Calculated properties

crystal & symmetry & system & method & remark & calculated electronic band gap [eV] & experimental value \\
\hline
Ni3ZnO7 & R-3 & - & HSE06 & - & 2.66 & - \\
La2Ni4InSi3 & P-4m2 & - & WC & - & 0.00 & - \\
ordered In0.25Ga0.5Al0.25P & I-4, tetragonal & - & SCAN & - & 1.96 & - \\
LuGa3 & Pm-3m, cubic & on the lattice of UGa3 & HSE06 & - & 0.00 & unstrained LuGa3 (Pm-3m): band gap = 0 eV (a metal, no gap) \\
Sr2Ca2MgCdP4 & Cm & - & GW (G₀W₀@HSE06) & - & 2.20 & - \\
Zn4GeSTe4 & I4mm, tetragonal & - & HSE12 & - & 0.00 & - \\
InSbTe3 & Cm, monoclinic & - & vdW-DF2 & - & 0.00 & - \\
ordered Mg0.5Hg0.5S & Cm, monoclinic & +2% biaxial strain in the (001) plane & r2SCANh & - & 2.01 & - \\
La2CrCo3P4 & P-4m2 & - & r²SCAN & doubtful & 0.00 & - \\
RuCuZn2 & Fm-3m, cubic & - & LDA & - & 0.00 & - \\
MgSnP2O8 & C2/m & -1% biaxial strain in the (010) plane & HSE06 & - & 4.96 & - \\
Cd4SnS3Te2 & R3m, rhombohedral & - & HSE06 & - & 0.00 & - \\
ZrO2 & I41/amd & on the lattice of PbO2 & r²SCAN & - & 3.97 & unstrained ZrO2 (phase not stated): band gap = 5.6 eV \\
MnRhNiIn & Pmmm, orthorhombic & - & LDA & - & 0.00 & - \\
C22H18N2O2S4 & P21/c, monoclinic & at 2 GPa & DSH & - & 2.82 & - \\
Co2FeNi3 & P4/mmm & - & HSE06 & - & 0.00 & - \\